DFT results

Within HSE06 hybrid DFT, W_Sc in Y-Sc-Pt compound YSc2Pt9 (P4/mmm) (1 in 4) is found to have a D(E) averaged from about 0.4 eV below to about 0.4 eV above EF of 0.387 states/eV per atom.
The (110) facet of Ti-Cr-Mn-Al compound TiCrMnAl (F-43m) (4.2 Å film) was studied in optB86b-vdW+SOC (remark: doubtful: it includes the strain energy of another functional's geometry), where its surface energy σ equals 2.4 J/m2.
Within r2SCAN meta-GGA, wolframite-type TaScO4 is found to have a bulk modulus B0 of 191 GPa.
Within PET-OMat-S (machine-learned potential), the Mo-Ni-Pd-Zn compound MoNi4Pd2Zn (P-4m2) is found to have a V/N of 13 Å^3/atom.
Within r2SCAN meta-GGA, Zn_Ga (site 1 of 3) in La-Ga-Sn compound La4Ga3Sn (Pmm2) (1 in 12) is found to have a unit-cell parameter a of 4.311 Å, a cell length b of 4.672 Å, a c-axis lattice parameter of 11.62 Å, a doped-site bond distance d_avg, averaged over the 2 nearest neighbours of 2.656 Å and a relative change in volume per atom of -0.131 %.
Within HSE06 hybrid DFT, Sn7Ge2Si5 (R3m) is found to have a D(E) averaged from about 0.4 eV below to about 0.4 eV above EF of 0.041 states/eV per atom.
Neutral Mn_Sn (8-fold site) in Mn-Pd-Sn compound Mn2Pd7Sn3 (I4/mmm) (24-atom cell, from the pure elements) was studied in HSE06 hybrid DFT (remark: doubtful: it includes the strain energy of another functional's geometry), where its E_f equals 0.5 eV.
N_O (site 4 of 5) in MgZn4O5 (magnesium zinc oxide) (R3m) (6.67% N) was studied in DD-RSH-CAM (remark: doubtful), where its calculated widest DOS gap near the Fermi level EF equals 2.859 eV, its total spin magnetic moment of the cell equals 1 Bohr magnetons and its largest on-site spin moment equals 0.574 Bohr magnetons. When Zn0.8Mg0.2O (alloy, wurtzite, P63mc) is measured, the optical gap is 3.75 eV (film, 300 K, nominal composition, Mg fraction 0.1725 by EDX, Tauc plot of absorption).
VMo2NbSe8 (vanadium molybdenum niobium selenide) (P-6m2) was studied in HISS, where its largest on-site spin moment equals 1.335 Bohr magnetons.
Within r2SCAN meta-GGA, the (110) facet of Hf-Ti-Mn-Rh compound HfTiMnRh (P4mm) (6.5 Å film) (remark: doubtful) is found to have a surface energy σ of 2.0 J/m2.
Within DFT (PBEsol), the (100) facet of La-In compound LaIn6 (P4/nbm) (9.8 Å film) (remark: doubtful) is found to have a D(E) averaged from about 0.2 eV below to about 0.2 eV above EF of 0.555 states/eV per atom.
HgP2 (mercury phosphide) (Cm) was studied in HSE06 hybrid DFT (remark: doubtful: it includes the strain energy of another functional's geometry), where its formation energy equals 0.0 eV per atom.
the Ag-Cu-Al compound Ag2CuAl2 (R-3m) was studied in PET-OMat-S (machine-learned potential), where its polycrystalline shear modulus in the Voigt-Reuss-Hill approximation equals 20.29 GPa, its Hill-averaged Young's modulus equals 56.82 GPa, its elastic stiffness coefficient c11 equals 119.3 GPa, its elastic stiffness coefficient c12 equals 89.39 GPa, its elastic stiffness coefficient c13 equals 64.92 GPa and its elastic stiffness coefficient c33 equals 182.6 GPa.
Within DFT (PBEsol), the (110) facet of Zn-Al compound ZnAl (P4/mmm) (7.9 Å film) is found to have a WF of 4.5 eV.
Co substituting for Ta in Ta2N (P-31m) (1 in 18) was studied in r2SCAN meta-GGA, where its unit-cell parameter a equals 5.269 Å, its c-axis lattice parameter equals 4.915 Å, its doped-site bond distance d_avg, averaged over the 3 nearest neighbours equals 2.160 Å and its relative change in volume per atom equals -0.956 %.
Ga4AlSb5 (gallium aluminum antimonide) (F222) was studied in TM, where its D(E) averaged from about 0.4 eV below to about 0.4 eV above EF equals 0.401 states/eV per atom.
AlInGa6Te4Se4 (P1) was studied in HSE06+D3, where its ρ equals 5.006 g cm⁻³, its avg. NN distance rNN equals 2.528 Å, its unit-cell parameter a equals 7.902 Å, its cell length b equals 7.907 Å, its c-axis lattice parameter equals 8.803 Å and its mean separation ⟨d⟩ between indium and its 4 closest neighbors equals 2.721 Å.
the Co-Pd-Ni compound Co2Pd2Ni (R3m) was studied in DFT (PBEsol), where its unit-cell parameter a equals 2.605 Å, its c-axis lattice parameter equals 31.33 Å, its ρ equals 10.53 g cm⁻³, its avg. NN distance rNN equals 2.497 Å and its shortest interatomic distance equals 2.419 Å.
Within HSE06 hybrid DFT, a sheet of MnBr2 (manganese bromide) (P63mc) (2 layers) is found to have a calculated band gap Eg of 3.9 eV. In the lab, MnBr2 (P-3m1) shows a band gap of 5.1 eV (film, 2 layers, 1.7 K, scanning tunnelling spectroscopy).
Within mBEEF, a (010) film of Sr2Ag2Ge (strontium silver germanide) (about 12 Å thick (on the ordered crystal's own axes), with Au for the outermost Ag) is found to have a WF of 3.1 eV.
Sr2Pt4Ga3Sn (P-4m2) was studied in r2SCAN meta-GGA, where its D(E) averaged from about 0.4 eV below to about 0.4 eV above EF equals 0.440 states/eV per atom.
The (100) surface of In5AsSb4 (I-4) (5.1 Å film) was studied in DFT (PBEsol), where its surface energy σ equals 0.7 J/m2.
Bi_As in PtBaAs2O8 (C2/m) (1 in 6) was studied in HSE06 hybrid DFT, where its calculated widest DOS gap near the Fermi level EF equals 2.644 eV and its calculated electronic gap between occupied and empty levels equals 2.644 eV.
Within MACE-MPA-0 (machine-learned potential), Mn2B (I4/mcm) is found to have a V/N of 9 Å^3/atom. In the lab, it shows a volume of 9.29 Å³/atom (diffraction).